Benchmark for Tb2RuGe2 (C2/m)

Volume. In the lab it is 20.61 Å³/atom (diffraction). Calculations give 20.72 Å³/atom with DFT-r2SCAN and 21.03 Å³/atom with DFT-PBE.